Calculated properties

| compound | symmetry | system | lab value | theory | remark | result |
|---|---|---|---|---|---|---|
| FeSb2 | Pnnm, orthorhombic | (001)-oriented surface, 6.2 Å film | - | GGA-PBEsol | doubtful | surface energy γ 1.29 J/m^2 |
| Ru5NiAl6 | P4/mmm | - | - | r²SCAN+rVV10+SOC | - | electronic DOS in a window of about ±0.4 eV centered on the Fermi energy 0.606 states/eV per atom |
| BaGaSbF | P4/nmm, tetragonal | (100)-oriented surface, 9.6 Å film | - | HSE | - | calculated smallest direct gap 0.999 eV |
| Ta3TiC2Sn2 | P3m1, trigonal | - | - | r²SCAN | - | a 3.239 Å; c lattice constant 13.64 Å; mass density 11.42 g cm⁻³; mean nearest-neighbor separation 2.370 Å; shortest interatomic contact 2.151 Å |
| Rb2TlBr3 | Immm | (001) surface, 21.5 Å film | - | GGA-PBEsol | - | E_vac − E_CBM 1.27 eV |
| Zr5C4N | C2/m | neutral C vacancy (site 2 of 2), 30-atom cell, from the pure elements | - | HSE | doubtful: it includes the strain energy of another functional's geometry | E_form 1.15 eV |
| ordered Sr0.8Ca0.2Te | I4/mmm, tetragonal | (110)-oriented surface, 13.1 Å film | - | r²SCAN | - | E_vac − E_CBM 2.49 eV |
| RhIr2Te6 | C2/m, monoclinic | - | - | r²SCAN | - | electronic DOS in a window of about ±0.2 eV centered on the Fermi energy 0.234 states/eV per atom |
| YMoO3 | Pnma, orthorhombic | (100)-oriented surface, 11.8 Å film | - | HSE12s | not the ground state | ionization potential (IP) 3.73 eV |
| BaIrPtS4O2 | C2, monoclinic | - | - | SCAN | doubtful: it includes the strain energy of another functional's geometry | formation energy referenced to the P312 phases of BaIrPtO6 and BaIrPtS6 -3.827 meV/atom |
| MgPd2Cu | C2/m, monoclinic | zinc-on-copper substitution (Zn_Cu), 1 in 8 | - | LDA | - | electronic DOS in a window of about ±0.4 eV centered on the Fermi energy 0.235 states/eV per atom |
| TiPt4S3Se7 | P3m1, trigonal | iodine-on-sulfur substitution (I_S) (site 1 of 3), 1 in 9 | - | r²SCAN+D3(BJ) | - | a 3.646 Å; c lattice constant 27.93 Å; average distance from the impurity site to the 3 nearest atoms 2.776 Å; ΔV/V (per-atom volumes) 3.326 % |
| VSn2NbS8 | P2/m, monoclinic | - | - | PBEsol+DMFT | - | largest persistent d-electron local moment in the paramagnet 1.693 Bohr magnetons; maximum equal-time d-shell moment 2.248 Bohr magnetons |
| LaPt2B | P3_212, trigonal | strontium-on-lanthanum substitution (Sr_La), 1 in 9 | - | PET-OMAD-S (machine-learned potential) | - | energy of substitution 0.85 eV |
| TiTaO4 | P2_1/c, monoclinic | (010)-oriented surface, 9.4 Å film | - | HSE12s | - | net magnetic moment μ 0.17 μB per atom |
| Ta3W3Al2 | R32, rhombohedral | - | - | SCAN | - | electronic DOS in a window of about ±0.4 eV centered on the Fermi energy 0.845 states/eV per atom |
| Hf2Te3 | R-3 | (11-20) surface, 10.3 Å film | - | r²SCAN+SOC | - | work function φ 4.53 eV |
| Pd3B | P6322 | - | - | GGA-PBEsol | - | electronic DOS in a window of about ±0.4 eV centered on the Fermi energy 0.366 states/eV per atom; G_Hill 52.08 GPa; Young's modulus E in the Hill approximation 143.9 GPa; c11 271.6 GPa; c12 178.3 GPa; c13 167.7 GPa |
| BaCu3O4 | Cmmm, orthorhombic | germanium-on-copper substitution (Ge_Cu) (site 2 of 2), 1 in 12 | - | PBE0-1/3 | doubtful: the moment doesn't fit the electron count, so bands are partly filled on this k-mesh | total magnetization of the cell 4 Bohr magnetons; largest local magnetic moment (spin contribution) 0.697 Bohr magnetons |
| RuIr2Co | - | film, in (100) orientation,, about 8 Å thick ({110} on the underlying tetragonal axes), with Ni for the outermost Ru | - | HISS | - | calculated electronic band gap 0.00 eV |
| Mn4FeAl5 | P4/mmm, tetragonal | - | - | PBEsol+DMFT | - | largest persistent d-electron local moment in the paramagnet 2.269 Bohr magnetons; maximum equal-time d-shell moment 2.766 Bohr magnetons |
| Ir3Pt | R-3m | - | - | PET-MAD-S 1.6 (machine-learned potential) | - | V/N 14.5 Å³ per atom |
| Sc5CoAg4 | P4/mmm, tetragonal | (110)-oriented surface, 4.6 Å film | - | r²SCAN+rVV10 | - | electronic DOS in a window of about ±0.2 eV centered on the Fermi energy 0.869 states/eV per atom; largest local magnetic moment (spin contribution) 1.259 Bohr magnetons |
| Ti4Fe | I4/m, tetragonal | (100)-oriented surface, 7.1 Å film | - | HSE | - | electronic DOS in a window of about ±0.2 eV centered on the Fermi energy 0.821 states/eV per atom |
| CsNa2SbSe4 | I-42m, tetragonal | neutral vacancy on the cesium sublattice (V_Cs), 32-atom cell | - | r²SCAN | doubtful: the moment doesn't fit the electron count, so bands are partly filled on this k-mesh | calculated largest energy gap near the Fermi level 1.925 eV; calculated E_gap (HOMO-LUMO) 0.000 eV |
| CaMgMo2O8 | P422, tetragonal | - | - | WC | - | highest Γ-point phonon frequency of the simulation cell 845.0 cm^-1 |
| YNi4GaAl2 | R-3m, rhombohedral | (11-20)-oriented surface, 10.0 Å film | - | r²SCAN | - | mean nearest-neighbor separation 2.427 Å; slab thickness d between the centres of the outermost atoms 8.386 Å; shortest interatomic contact 2.308 Å |
| CoZnSb | F-43m | P substituting for Sb, 1 in 8 | - | r²SCAN | - | a 5.795 Å; average distance from the impurity site to the 4 nearest atoms 2.276 Å; ΔV/V (per-atom volumes) -2.607 % |
| Ta5W2CN6 | P3m1, trigonal | titanium-on-tungsten substitution (Ti_W) (site 2 of 2), 25% Ti | - | vdW-DF3-opt2 | - | electronic DOS in a window of about ±0.4 eV centered on the Fermi energy 0.306 states/eV per atom |
| W4Mo3 | C2/m | neutral W vacancy (site 2 of 2), 28-atom cell | - | GGA-PBEsol | - | electronic DOS in a window of about ±0.4 eV centered on the Fermi energy 0.574 states/eV per atom |
| ZrIn2Al | I4/mmm, tetragonal | neutral zirconium-on-indium antisite (Zr_In), 36-atom cell, from the pure elements | - | r²SCAN | - | E_form 0.69 eV |
| YBiV2O8 | I-4m2 | (100) surface, 7.2 Å film | bulk Bi0.5Y0.5VO4 (alloy, I41/amd): band gap = 2.7 eV (diffuse reflectance onset) | HSE12+SOC | - | calculated smallest direct gap 4.805 eV |